First-principles data

formula  symmetry  case  experiment  functional  remark  result
ZrTiO4  P-4m2  at 2.5 GPa  -  rigid-ion Morse (force field)  -  frequency of the lowest Γ-point optical mode (negative values denote imaginary frequencies) -160.5 cm-1
orthorhombic W2MoO9  Cmmm, No. 65  (100) in-plane biaxial strain of +3%  -  MACE-MPA-0 (machine-learned potential)  -  average volume per atom 16.4 A^3/atom
GeScSbSe4  -  sheet  -  rev-vdW-DF2  doubtful  ionization energy 6.01 eV
tetragonal HfGeO4  P-4m2, No. 115  -  -  r²SCAN  -  conduction-band effective mass 0.29 m_e
tetragonal CrFeB2  I41md, No. 109  uniaxial strain ε = -1% along [110]  -  GGA-PBE  -  unit-cell edge length a 2.916 Å; cell length c 15.41 Å; D_calc 6.564 g/cm^3; mean NN distance 1.962 Å; shortest bond length from Fe to its first coordination sphere 2.129 Å; longest Fe–neighbour distance in the first coordination sphere 2.233 Å
trigonal C2Ge5Si5  P3m1, No. 156  -  -  GGA-PBEsol  -  E_f 0.38 eV atom⁻¹
SnGe  Pmm2  -3% uniaxial strain along [010]  -  GFN1-xTB (tight binding)  -  average volume per atom 28.1 A^3/atom
orthorhombic ZrPtSi4  Amm2, No. 38  P = 12 GPa  -  GGA-PBEsol  -  average volume per atom 14.1 A^3/atom
TiS2  -  sheet  -  TPSS  -  E_f -1.35 eV atom⁻¹
Sb4SSe5  -  sheet  -  GGA-PBE  -  calculated band gap 0.51 eV
hexagonal Ti3CrW2N6  P-6, No. 174  -  -  GGA-PBE  doubtful  density of states N(E) averaged over approximately EF ± 0.4 eV 0.281 states/eV per atom
BSb  P4/nmm  -  -  LDA  doubtful  density of states N(E) averaged over approximately EF ± 0.2 eV 0.342 states/eV per atom; Fermi velocity averaged over the Fermi surface 9.051 10⁵ m/s
monoclinic BiSbAs2O8  Pm, No. 6  uniaxial strain ε = +2% along [001]  -  r²SCAN  -  calculated band gap 3.56 eV
moschelite (HgI)  -  -  volume = 34.92 Å³/atom (150 K, diffraction)  r2SCAN+D3(BJ)  -  average volume per atom 35.9 A^3/atom
Sb2SeTe2  -  sheet, -3% biaxial strain in its plane  -  LAK  doubtful  electron affinity 3.49 eV
L12 LaPd3  Pm-3m, No. 221  (001) in-plane biaxial strain of -1%  -  GGA-PBE  doubtful  density of states N(E) averaged over approximately EF ± 0.2 eV 0.251 states/eV per atom